r²SCAN+D3(BJ) gives a neutral N-on-C antisite defect (N<sub>C</sub>) in Hf<sub>3</sub>CN<sub>2</sub> (I4/mmm) (30-atom cell) an electronic DOS in a window of about ±0.4 eV centered on the Fermi energy of 0.227 states/eV per atom. PBE gives N substituting for O in CdO (P42/mnm) (1 in 16) a length of lattice vector a of 6.202 Å, a c-axis lattice parameter of 3.697 Å, an average bond length at the dopant site (4 nearest neighbors) of 2.210 Å and a relative change in volume per atom of -0.222 %. LDA predicts that Zn<sub>2</sub>CdO<sub>3</sub> (Cm) (remark: doubtful: it includes the strain energy of another functional's geometry) has a formation energy of -1.50 eV/atom. r2SCAN predicts that orthorhombic HfSrO<sub>3</sub> (Pnma) has a formation energy of -3.65 eV/atom. In experiments on HfSrO3 (Pnma), the formation enthalpy is -3.6969 eV/atom (298 K). PBE gives an ordered CoGe<sub>0.5</sub>Si<sub>0.5</sub>(001) slab (P2<sub>1</sub>) (9.1 Å film) a surface energy γ of 1.83 J/m². PBE+D3(BJ) gives P at a substitutional site (P<sub>Te</sub>) in trigonal Te (5.56% P) a computed E<sub>gap</sub> (HOMO-LUMO) of 0.000 eV. PBEsol gives a thin (010)-oriented layer of FeCo (about 12 Å thick ({110} on the underlying cubic axes), with W for the outermost Fe) an electronic DOS in a window of about ±0.2 eV centered on the Fermi energy of 1.214 states/eV per atom, a spin polarization ratio near the Fermi energy of -42.13 % and a maximum local spin moment of 2.560 μ_B. GW (G₀W₀@PBEsol) predicts that zinc-blende GaP (F-43m) has a computed VBM–CBM gap of 2.06 eV. When GaP (F-43m) is measured, the band gap is 2.2 eV. SevenNet-l3i5 (machine-learned potential) predicts that AgP<sub>2</sub> (P2<sub>1</sub>/c) has a volume per atom of 19.3 Å³/atom. In experiments on AgP2 (P21/c), the volume is 18.76 Å³/atom (diffraction). PBEsol gives a thin (110)-oriented layer of Ni<sub>2</sub>Pt (about 8 Å thick ({100} on the underlying cubic axes), with Au for the outermost Pt) an electronic DOS in a window of about ±0.2 eV centered on the Fermi energy of 1.605 states/eV per atom, a spin polarization ratio near the Fermi energy of -72.57 % and a maximum local spin moment of 0.686 μ_B. mBJ predicts that ordered Sc<sub>0.5</sub>In<sub>0.25</sub>Al<sub>0.25</sub>N (R-3m) has a computed largest E<sub>g</sub> near the Fermi energy of 2.341 eV and a computed E<sub>gap</sub> (HOMO-LUMO) of 2.341 eV. LDA (VWN) gives NiO (Fm-3m) (remark: not the ground state) a net spin moment of 0.00 μB/atom. PBE predicts that ordered Ga<sub>0.5</sub>Al<sub>1.5</sub>NP (Pm) has a length of lattice vector a of 5.708 Å, a b-axis lattice constant of 3.493 Å and a c-axis lattice parameter of 6.101 Å. r2SCAN predicts that a neutral W vacancy (next to 6 Se) in W2SSe3 (P-3m1) (36-atom cell, from the pure elements) (remark: doubtful: it includes the strain energy of another functional's geometry) has a defect formation energy of 5.16 eV. PBE gives an AlInSe<sub>3</sub>(10-10) slab (R32) (5.9 Å film) an ionisation energy of 5.60 eV. PBEsol gives Zr substituting for In (Zr<sub>In</sub>) in InHF<sub>2</sub> (P4/mmm) (1 in 8) (remark: doubtful: it includes the strain energy of another functional's geometry) a substitutional energy of -4.11 eV.